How well do first-principles methods describe H2O (I41/amd)?

Lattice constant c: calculated: r2SCAN+D3(BJ) 6.666 Å | lab: 6.99 Å (ice VIII, 110 K, metastable at atmospheric pressure); 6.803 Å (diffraction)
Density: calculated: r2SCAN+D3(BJ) 1.687 g/cm³; r2SCAN+rVV10 1.64 g/cm³ | lab: 1.5 g/cm³ (ice VIII, 98 K, high-pressure phase held at 1 atm, cell described as cubic); 1.49 g/cm³ (ice VIII, 110 K, data reduced to 1 atm)
Lattice constant a: calculated: r2SCAN+D3(BJ) 4.613 Å | lab: 4.8 Å (ice VIII, 110 K, metastable at atmospheric pressure); 4.678 Å (diffraction)
Volume: calculated: SevenNet-l3i5+D3(BJ) (machine-learned potential) 6.15 Å³/atom; r2SCAN+rVV10 6.09 Å³/atom; r2SCAN+D3(BJ) 5.91 Å³/atom; rev-vdW-DF2 6.129 Å³/atom | lab: 6.20 Å³/atom (diffraction)